Simulation summary

Ba$_{2}$Cr$_{4}$SiAs$_{3}$ (P4mm)
functional: PBE
density: 5.66 g cm⁻³
E$_{hull}$ (compound itself excluded from the hull): 216 meV per atom
atomisation energy per atom: 3.77 eV per atom
N(E$_{F}$): 0.64 per eV per atom

Li2ZrBr5Cl (Cc)
functional: HSE06
calculated bandgap: 4.0 eV

Sr$_{3}$CaHfO$_{6}$ (R-3c), compare: mixture
functional: PBEsol
GGA-PBEsol atomic volume: 14.87 Å³ per atom
PBEsol formation energy: -3.093 eV per atom

CsCl-type MgHg
functional: r²SCAN
magnetic moment: 0.0 μB per atom

CsSnH$_{3}$ (R3m)
functional: r²SCAN
calculated bandgap: 1.8 eV

Y$_{2}$Cu$_{2}$TeSe$_{3}$ (Cm)
functional: HSE06
calculated smallest valence-to-conduction band separation at the same k-point: 1.81 eV
density: 5.58 g cm⁻³

CaCuTeF (P4/nmm)
functional: r²SCAN
formation energy: -2.1 eV per atom

Li$_{3}$ZrN$_{2}$ (P-3m1)
functional: r²SCAN
atomic volume: 9 Å³ per atom

K$_{2}$NaInBr$_{4}$ (P4/mmm)
functional: HSE06
calculated bandgap: 2.4 eV

CsK2Ag3P2 (R-3m)
functional: r2SCAN+rVV10
density: 4.60 g cm⁻³
E$_{hull}$ (compound itself excluded from the hull): -23 meV per atom
atomisation energy per atom: 2.82 eV per atom

CsGaS$_{2}$ (Fddd)
functional: PBE
magnetic moment: 0.0 μB per atom

Rb$_{7}$LiC$_{48}$Cl$_{8}$ (Pm)
functional: r2SCAN+rVV10
density: 2.57 g cm⁻³
E$_{hull}$ (compound itself excluded from the hull): 22 meV per atom
atomisation energy per atom: 6.61 eV per atom

YAuTe$_{2}$ (P-42$_{1}$m)
functional: r2SCAN+rVV10
calculated bandgap: 0.5 eV

BaMnRuP$_{2}$ (P4/nmm)
functional: r²SCAN
magnetic moment: 0.0 μB per atom

SrPbHgWO6 (R3)
functional: r²SCAN
magnetic moment: 0.0 μB per atom

YCu$_{3}$O$_{4}$ (Pm-3n)
functional: PBE
density: 6.33 g cm⁻³
atomisation energy per atom: 4.82 eV per atom
N(E$_{F}$): 0.46 per eV per atom

wurtzite magnesium telluride (P6$_{3}$mc)
functional: DD-r2SCANH with spin-orbit coupling
calculated bandgap: 3.8 eV
experiment: band gap 3.49 eV (β, wurtzite, direct)

Li3PdH7 (R3m)
functional: r²SCAN
density: 2.39 g cm⁻³

Pt$_{2}$AgAu (R-3m)
functional: r2SCAN+rVV10
atomic volume: 16 Å³ per atom

NiMnSe$_{3}$ (P2$_{1}$/c)
functional: r2SCAN+rVV10
calculated smallest valence-to-conduction band separation at the same k-point: 0.40 eV

pyrite-type CdS$_{2}$
functional: r2SCAN+rVV10
atomic volume: 21 Å³ per atom

Sr2NiFeO6 (I4/mmm)
functional: r²SCAN
largest atom-resolved magnetic moment: 2.76 Bohr magnetons
magnetic polarization J: 0.45 T
spin polarization ratio at the Fermi energy (absolute value): 45 %
energy change from FM to the most stable non-FM ordering: 50 meV per magnetic atom
experiment: SrFe0.5Ni0.5O3 (alloy, Pm-3m): saturation moment per atom 0.36 μB (5 K, SQUID magnetometry)

iron(II) sulfide (FeS) (C2)
functional: r2SCAN+rVV10
density: 3.98 g cm⁻³
E$_{hull}$ (compound itself excluded from the hull): 63 meV per atom
atomisation energy per atom: 4.47 eV per atom
N(E$_{F}$): 0.24 per eV per atom
experiment: FeS (NiAs type, P63/mmc): cohesive energy 4.14 eV per atom; FeS (troilite, P-62c): density 4.85 g/cm³ (given as specific gravity)

Hg$_{3}$AsSeI (P3)
functional: r2SCAN+rVV10
magnetic moment: 0.0 μB per atom